First-principles data

Crystal & Symmetry & Theory & Volume [Å³ per atom] & observed \\
\hline
Ag2Nb(S2)(P2S6) & Pnma & BLYP & 24.4 & volume 20.92 Å³/atom (diffraction) \\
rock-salt SrO & Fm-3m & optB86b-vdW & 17.1 & volume 17.01 Å³/atom (diffraction) \\
triclinic Tl₄Ta₂S₁₁ & P1̄ & r2SCAN+D3 & 25.6 & volume 25.74 Å³/atom (diffraction) \\
Nd2Ti2O7 & P21 & revPBE+D3 & 12.4 & volume 12.25 Å³/atom (diffraction) \\